{"formula": "CsIF₆", "sg": "R-3", "case": "(10-10) biaxial strain, ε = +2%", "xc": "DFT-HSE06", "calculated direct gap Eg,dir [eV]": 5.295}
{"formula": "Sr2ScO3Cl", "sg": "P4/nmm", "case": "-1.5% uniaxial strain along [110]", "xc": "r²SCAN+D3(BJ)-ATM", "calculated direct gap Eg,dir [eV]": 4.804}
{"formula": "ordered MgPb₂S₂.₅Se₀.₅", "sg": "Pmm2", "xc": "DFT-HSE06", "calculated direct gap Eg,dir [eV]": 1.505}
{"formula": "SnSiO4", "sg": "Cmmm", "case": "+2% biaxial strain in the (010) plane", "xc": "DD-RSH-CAM", "calculated direct gap Eg,dir [eV]": 4.907}
{"formula": "Cs₄AgI₃", "sg": "Cmmm", "xc": "vdW-DF3-opt1", "calculated direct gap Eg,dir [eV]": 2.361}
{"formula": "1:2 ordered perovskite Ba₃CaTa₂O₉", "case": "[1-100]–[11-20] shear strain: +1.5%", "xc": "DFT-HSE06", "calculated direct gap Eg,dir [eV]": 4.979}
{"formula": "In₂BP₃", "sg": "I-4m2", "case": "(001) biaxial strain, ε = -1.2%", "xc": "rev-vdW-DF2", "calculated direct gap Eg,dir [eV]": 0.304}
{"formula": "YLuInF₇", "sg": "Amm2", "case": "using the LuScInF₇ cell parameters", "xc": "HISS", "calculated direct gap Eg,dir [eV]": 5.599}
{"formula": "NaGaO₂", "sg": "I-42d", "case": "-3% (100) biaxial strain, out-of-plane dimension fixed", "xc": "DFT (LDA)", "calculated direct gap Eg,dir [eV]": 2.991}
{"formula": "ordered Hg₀.₂₅Mg₀.₇₅Te", "sg": "Amm2", "case": "uniaxially strained by +2% along [001]", "xc": "DFT-HSE06", "calculated direct gap Eg,dir [eV]": 1.677}
{"formula": "TaNO", "sg": "C2/m", "case": "-1.6% biaxial strain in the (001) plane", "xc": "DFT-r2SCAN", "calculated direct gap Eg,dir [eV]": 2.892, "experiment": "unstrained TaNO (C2/m): smallest direct gap 2.59 eV (powder, optical)"}
{"formula": "ordered In₀.₄Al₀.₆P₀.₈As₀.₂", "sg": "R3m", "xc": "DFT-HSE06", "calculated direct gap Eg,dir [eV]": 1.787}
{"formula": "MgAgAs-type TiPtGe", "xc": "DFT-PBEsol", "calculated direct gap Eg,dir [eV]": 1.809}
{"formula": "ordered PbHf₀.₅Zr₀.₅O₃", "sg": "P1", "case": "external pressure of 6 GPa", "xc": "DFT-r2SCAN", "calculated direct gap Eg,dir [eV]": 3.106}
{"formula": "Sr₂ScAuO₆", "sg": "Fm-3m", "case": "using the Ba₂ScAuO₆ cell parameters", "xc": "DFT-HSE06", "calculated direct gap Eg,dir [eV]": 3.107}
{"formula": "HgS", "sg": "Pmmn", "case": "using the HgSe cell parameters", "xc": "DFT-HSE06", "calculated direct gap Eg,dir [eV]": 0.820, "experiment": "unstrained HgS (cinnabar (alpha), P3121): band gap 2.1 eV (direct)"}